First-principles data

DFT-PBEsol gives O6Pb2TaTi in P4/mmm (-1% uniaxial strain along [100]) (remark: doubtful) a largest spin moment on one atom of 0.322 μB.
DFT-PBE gives HfWZr2Si4 in Pm (on the lattice of HfWTi2Si4) a mean distance to the nearest neighbour of 2.495 Å and a mean distance from the Zr site to its 7 nearest neighbours of 2.657 Å.
In the lab, CsPbI3 (Pnma) shows a formation enthalpy of -538.9 kJ/mol, or -1.117 eV/atom (solution calorimetry in DMSO). PET-OMat-S (machine-learned potential) predicts that δ-CsPbI3 in Pnma has an energy of formation of -1.18 eV/atom.
PET-OMat-S (machine-learned potential) predicts that GaN3Y2 in P-3m1 (at 10 GPa) has an elastic constant C44 of 79.31 GPa.
DFT (LDA) gives a sheet of VSeTe (+0.75% uniaxial strain in its plane, at right angles to a shortest lattice vector) a density of states within about 0.2 eV of the Fermi level of 0.899 states/eV per atom, a spin polarisation near the Fermi level of -1.71 % and a largest spin moment on one atom of 0.462 μB.
DFT-PBEsol predicts that In3GaPSb3 in Amm2 has a volume of 30.6 Å³/atom.
revPBE gives AgAlLa4Sn2 in C2/m an energy of formation of -0.49 eV/atom.
DFT-PBEsol predicts that Al4AsSb3 in Amm2 has a calculated smallest direct gap of 0.430 eV.
DFT-PBEsol predicts that Cr2FeCoO6 in R3 (+1% biaxial strain in the (11-20) plane) has a net moment of 1.07 μB/atom.
EAM (force field) predicts that AlCoCu2 in P-3m1 has a volume of 12.6 Å³/atom.
DFT-PBEsol gives ScGaO3 in R3c (-3% uniaxial strain along [0001], other dimensions held) an energy relative to the unstrained cell of 8.062 meV/atom and a uniaxial stress, positive in tension of -7.696 GPa.
GFN1-xTB (tight binding) gives Si7Sn in R3 (at 6 GPa) (remark: without LO-TO splitting) a top optical phonon of 506 cm-1.